Calculated properties

Within MACE-MPA-0 (machine-learned potential), PbSnO3 [Pnma] is found to have a heat of formation of -1.5 eV atom⁻¹.
Hf4CN [I-4m2] (-2.25% biaxial strain in the (001) plane) was studied in GGA-PBEsol, where its lattice parameter a equals 4.373 Å, its lattice parameter c equals 9.525 Å, its D_calc equals 13.49 g/cm3, its average nearest-neighbor distance equals 2.191 Å, its shortest bond length from C to its first coordination sphere equals 2.192 Å and its longest C–neighbour distance in the first coordination sphere equals 2.244 Å.
B4 MgSe was studied in GGA-PBE, where its computed direct band gap equals 2.555 eV. When MgSe (zincblende, F-43m) is measured, the band gap is 4.0 eV.
Within GGA-PBE, VO2(B) [C2/m] is found to have a V/N of 11 Å³ per atom. Experiment gives VO2 (C2/m) a volume of 11.42 Å³/atom (diffraction).
Within rev-vdW-DF2, ordered TiS1.5Se0.5 [P3m1] is found to have a heat of formation of -1.4 eV atom⁻¹.
Within PBE+D3(BJ), ordered Hf0.5Zr0.5S2 [P-3m1] (uniaxial strain ∥ [1-100]: -4.5%, transverse dimensions constant) is found to have a conduction-band effective mass of 0.42 m₀.
Within MS2, VFeSb [F-43m] (on the lattice of NbFeSb) (remark: doubtful: the cells may be in different spin or electronic states, so their differences needn't come from the stated change) is found to have a conduction-band effective mass of 0.45 m₀.
Within LDA, Li7Sn2 [Cmmm] (uniaxial [010] strain of +0.5%) is found to have a density of states N(E) averaged over approximately E_F ± 0.4 eV of 0.166 states/eV per atom.
Within PET-OMat-S (machine-learned potential), Nb3AsP2 [Imm2] is found to have a lowest optical phonon frequency at Γ (imaginary shown as negative) of 62.78 cm⁻¹.
Within GGA-PBEsol, a sheet of In5GaSe6 (+3% biaxial strain in its plane) is found to have an energy difference ΔE with respect to the unstrained lattice of 11.88 meV atom⁻¹ and an average in-plane stress (tensile positive) of 1.958 N/m.
Within GGA-PBE, Al3B4N6P [Imm2] ((100) biaxial strain, ε = +2%) is found to have a longest B–neighbour distance in the first coordination sphere of 1.723 Å and a (100) out-of-plane strain of -0.861 %.
FeSi-type RuSi [P2_13] was studied in r2SCAN0 (remark: doubtful: the step to a band edge, which was taken from another method's bands, may not hold here), where its computed direct band gap equals 1.566 eV. As measured, RuSi (P213) has a band gap of 0.26 eV (electrical transport).